Calculated properties

Compound & Symmetry & System & Functional & Remark & Result & observed \\
\hline
2H-tungsten(IV) selenide & - & - & GW (G0W0@PBE) & doubtful & computed VBM–CBM gap 1.6 eV & band gap 1.25 eV (an indirect gap, at an unstated temperature) \\
hafnium(IV) selenide & - & sheet & PBEsol & without LO-TO splitting & highest phonon wavenumber at q = 0 (without LO–TO splitting) 227 cm^-1 & - \\
EuGaO3 & C2/m & - & PBEsol & - & density of states within about 0.2 eV of the Fermi energy 0.881 states/eV per atom; electron spin polarization in an energy window around E$_{F}$ 100 %; Voigt–Reuss–Hill shear modulus 49.44 GPa; E$_{VRH}$ 132.2 GPa; maximum local spin moment 5.962 μB & - \\
YNbO4 & P-4m2 & at 2 GPa & PBEsol & doubtful & direction-averaged hole mass m$_{h}$ (harmonic mean) 1.297 mₑ & - \\
AlBN$_{2}$ & #187 & pressurized to 4 GPa & r2SCAN+D3(BJ) & - & average volume per atom 11 Å^3/atom & - \\
CuSe$_{4}$V$_{2}$ & #227 & - & HSE03 & not the ground state & computed VBM–CBM gap 0.0 eV & - \\
niobium monoarsenide & #109 & lattice parameters set to NbP values & PBE & - & bulk modulus B 253 GPa & NbAs (tetragonal, I41md): bulk modulus 180 GPa (high-pressure XRD) \\
PbFe2TiO6 & R3 & -0.5% biaxial strain in the (0001) plane & SevenNet-l3i5 (machine-learned potential) & - & strain-induced change in total energy 0.536 meV per atom; average in-plane normal stress (+ tensile, − compressive) -1.437 GPa & - \\
hexagonal WSi2 & P6222 & - & PBE & - & enthalpy of formation -0.3 eV/atom & WSi2 (I4/mmm): formation enthalpy -94.1 kJ/mol (298 K) \\
CdSb-type zinc monoantimonide & - & uniaxial [100] strain of -1% & MACE-MPA-0+D3(BJ) (machine-learned potential) & - & strain-induced change in total energy 0.417 meV per atom; stress along the uniaxial loading direction (positive for tension) -0.548 GPa & - \\
Mg$_{2}$SSe$_{2}$Zn & #119 & - & r2SCAN & - & direction-averaged hole mass m$_{h}$ (harmonic mean) 0.531 mₑ & - \\
Ca$_{2}$MgPb$_{2}$Sr & #31 & - & PBE & - & enthalpy of formation -0.4 eV/atom & - \\
Fe$_{2}$Ni$_{3}$Pt$_{3}$ & #99 & biaxially strained by -1% in the (001) plane & PET-OMat-S (machine-learned potential) & - & average volume per atom 13 Å^3/atom & - \\
PdAg2Cu3Sn2 & Pm & -2.4% uniaxial strain along [100] & PBE & doubtful & strain-induced change in total energy 2.045 meV per atom & - \\
NiAs-type titanium(II) sulfide & - & uniaxial [11$\bar{2}$0] strain of +3% & PBE & - & strain-induced change in total energy 5.637 meV per atom; stress along the uniaxial loading direction (positive for tension) 4.171 GPa & - \\
ordered W$_{0.75}$Mo$_{0.25}$Se$_{2}$ & #44 & -4.5% biaxial strain in (010), no Poisson relaxation & GFN1-xTB (tight binding) & doubtful & direction-averaged hole mass m$_{h}$ (harmonic mean) 0.739 mₑ & - \\
AlAsInP & #156 & biaxially strained by +0.5% in the (0001) plane & SevenNet-0+D3(BJ) (machine-learned potential) & without LO-TO splitting & highest phonon wavenumber at q = 0 (without LO–TO splitting) 398 cm^-1 & - \\
Li2CoCl4 & Cmmm & -4.5% biaxial strain in the (001) plane & PBE & - & unit-cell edge length a 6.980 Å; length of lattice vector b 9.794 Å; unit cell dimension c 3.715 Å; density 2.806 g/cm³; average nearest-neighbour interatomic distance 2.425 Å; minimum distance from Co to its nearest neighbors 2.390 Å & Li2CoCl4 (low temperature orthorhombic, Cmmm): a = 7.139, b = 10.19, c = 3.594 Å (3.5 K, neutron powder diffraction, on the paper's own axes) \\
ordered AlSe$_{0.5}$S$_{0.5}$ & #187 & - & PBE+D3(BJ) & without LO-TO splitting & highest phonon wavenumber at q = 0 (without LO–TO splitting) 484 cm^-1 & - \\
LiNiP & P4/nmm & - & PBEsol & - & computed VBM–CBM gap 0.0 eV & - \\
rubidium graphite & #191 & - & r2SCAN & - & density of states within about 0.2 eV of the Fermi energy 0.224 states/eV per atom & - \\
C$_{2}$TaW & #12 & +4.5% [001]/[010] shear strain & PBEsol & - & density of states within about 0.4 eV of the Fermi energy 0.387 states/eV per atom; strain-induced change in total energy 8.403 meV per atom; shear stress τ 6.080 GPa & - \\
tetragonal BaCaRu$_2$O$_6$ & No. 121 & - & SevenNet-0 (machine-learned potential) & without LO-TO splitting & highest phonon wavenumber at q = 0 (without LO–TO splitting) 516 cm^-1 & - \\
platinum ditelluride & - & sheet & rSCAN & - & E$_{vac}$ − E$_{VBM}$ 5.0 eV & - \\
BaHf$_{2}$O$_{6}$Sr & #123 & uniaxial [010] strain of -1% & PBE & doubtful & direction-averaged hole mass m$_{h}$ (harmonic mean) 1.235 mₑ & - \\
NbO$_{4}$Ti & #88 & - & r2SCAN & - & enthalpy of formation -3.0 eV/atom & - \\
barium titanium oxide & #38 & biaxially strained by -2.4% in the (001) plane & PET-MAD-S 1.6 (machine-learned potential) & - & strain-induced change in total energy 16.41 meV per atom; average in-plane normal stress (+ tensile, − compressive) -8.836 GPa & - \\
ordered Sn$_{0.3}$Ge$_{0.4}$Si$_{0.3}$ & #8 & -3% biaxial strain in (001), no Poisson relaxation & MACE-MPA-0 (machine-learned potential) & - & strain-induced change in total energy 20.47 meV per atom; average in-plane normal stress (+ tensile, − compressive) -4.632 GPa & - \\
Hf4N3 & I4/mmm & +1.5% uniaxial strain along [001], other dimensions held & PET-OMat-S (machine-learned potential) & - & strain-induced change in total energy 3.567 meV per atom; stress along the uniaxial loading direction (positive for tension) 5.652 GPa & - \\
Ba$_{2}$Hf$_{3}$O$_{9}$Sr & #123 & - & MACE-MPA-0 (machine-learned potential) & without LO-TO splitting & highest phonon wavenumber at q = 0 (without LO–TO splitting) 785 cm^-1 & - \\
gallium(III) phosphide & #216 & lattice parameters set to GaAs values & LAK & without LO-TO splitting & highest phonon wavenumber at q = 0 (without LO–TO splitting) 302 cm^-1 & unstrained GaP (zinc blende, F-43m): highest zone-centre phonon 367 cm⁻¹ (Raman spectroscopy) \\
Li$_{4}$NbO$_{4}$ & #87 & pressurized to 8 GPa & PBEsol & - & average volume per atom 10 Å^3/atom & - \\